Computed values

PET-MAD-S 1.6 (machine-learned potential) run on Hf2TiSnC4 (P3m1, #156) finished: formation energy per atom = -0.17 eV/atom
DFT-PBEsol run on TiGeO4 (Cmmm, #65), under 10 GPa pressure finished: minimum optical phonon frequency ω_min at the Γ point (imaginary modes negative) = 110.4 cm⁻¹, orientation-averaged phonon thermal conductivity at 300 K = 26.22 W/m-K, mean κ_lat of the monoisotopic crystal at T = 300 K = 26.82 W/m-K
GFN1-xTB (tight binding) run on PdCu7 (Fm-3m, #225) (remark: without LO-TO splitting) finished: highest-frequency Γ mode without LO–TO splitting = 177 cm⁻¹
r2SCAN+D3(BJ)-ATM run on ordered LiAl0.5Ga0.5S1.5Se0.5 (P1, #1) finished: average volume per atom = 20.4 Å³/atom
DFT (LDA) run on BiInSb2Te6 (R3m) finished: average volume per atom = 30.9 Å³/atom
PET-OMat-S (machine-learned potential) run on KTaAs2 (I-42d), -0.8% biaxial strain in the (001) plane finished: strain energy Es = 0.422 meV per atom, average in-plane stress (tensile positive) = -0.231 GPa
DFT-PBEsol run on ordered In0.2Al0.8Sb (I-4, #82) finished: polycrystalline shear wave velocity = 2.433 km/s, elastic-constant Debye temperature TD = 258.8 K
MACE-MPA-0+D3(BJ) (machine-learned potential) run on 2-manganese tetraphosphide (P-1, #2), ε_biax = -2% in the (010) plane finished: average volume per atom = 13.5 Å³/atom [experiment: unstrained MnP4 (P-1): volume = 14.61 Å³/atom (diffraction)]